| Crystal | Symmetry | Case | measured | Functional | Remark | Result |
|---|---|---|---|---|---|---|
| ordered Zr0.25Ti0.75C | Pm-3m, no. 221 | - | - | DFT-PBEsol | - | crystal density 5.491 g/cc; mean nearest-neighbour distance 2.203 Å; lattice parameter a 4.406 Å; average distance from Zr to its 6 nearest neighbors 2.203 Å; average distance from Ti to its 6 nearest neighbors 2.203 Å |
| AlInPAs | Pmm2, no. 25 | - | - | DFT-PBEsol | - | longitudinal wave speed cL in a polycrystal 5.218 km s⁻¹; polycrystalline transverse sound velocity 2.858 km s⁻¹; Debye temperature from elastic wave velocities 329.0 K |
| delafossite InAgO2 | - | (0001) biaxial strain, ε = +1% | unstrained InAgO2 (3-layer polytype, R-3m): band gap = 2.05 eV (powder, diffuse reflectance) | mBJ | - | calculated VBM–CBM gap 1.3 eV |
| AuCs | Pm-3m, no. 221 | +1% equibiaxial strain in (001), other strain components zero | - | PET-OMat-S (machine-learned potential) | - | energy difference ΔE with respect to the unstrained lattice 0.651 meV atom⁻¹; mean in-plane stress (negative in compression) 0.244 GPa |
| YS | Fm-3m, no. 225 | keeping the YSe lattice | unstrained YS (Fm-3m): C44 = 30 GPa, longitudinal speed of sound = 5.794 km/s (single crystal, isotropic average of ultrasonic single-crystal elastic constants), transverse speed of sound = 3.181 km/s (single crystal, isotropic average of ultrasonic single-crystal elastic constants); unstrained YS (NaCl type, Fm-3m): Poisson's ratio = 0.284 (polycrystal) | DFT-r2SCAN | - | elastic stiffness constant C44 22.70 GPa; Drude plasma energy ħω_p averaged over directions 6.175 eV; directionally averaged resistivity–mean free path product 11.08 10⁻¹⁶ Ω m²; νH 0.253; longitudinal wave speed cL in a polycrystal 4.863 km s⁻¹; polycrystalline transverse sound velocity 2.797 km s⁻¹ |
| AlB3N4 | P-43m | - | - | DFT-PBEsol | without LO-TO splitting | maximum zone-center phonon frequency (no LO-TO splitting) 1020 cm-1 |
| In3Ag | P-3m1, no. 164 | - | - | DFT-PBE | - | calculated VBM–CBM gap 0.0 eV |
| InAl2Sb3 | P3m1 | - | - | DFT-HSE06 | - | calculated minimum direct band gap 1.490 eV |
| Pt | - | +4.5% strain along the [110] axis, no transverse cell relaxation | unstrained Pt (Fm-3m): resistivity = 10.6 μΩ cm (bulk) | DFT-PBEsol | - | intrinsic resistivity at 300 K 10 uOhm cm |
| TlSe-type TlInTe2 | I4/mcm | - | volume = 32.38 Å³/atom (diffraction) | DFT-PBEsol | - | cell volume per atom 31 Å^3/atom |
| L21 AlRu2Nb | - | - | - | PET-OMAD-S (machine-learned potential) | - | bulk elastic modulus 230 GPa |
| Cu2O | Pn-3m, no. 224 | - | hole mass = 0.58 m_e (cyclotron resonance) | SCAN | - | hole eff. mass (directional harmonic avg.) 0.414 m₀ |